- cubic rubidium hexabromostannate(IV): r2SCAN+rVV10 volume per atom 33.0 Å³/atom
- caesium silver bismuth bromide double perovskite: HSEsol elastic tensor component C33 44.5 GPa, elastic tensor component C44 7.4 GPa, elastic tensor component C66 7.4 GPa [expt.: C44 10.1 GPa (single crystal, 293 K, Brillouin light scattering)]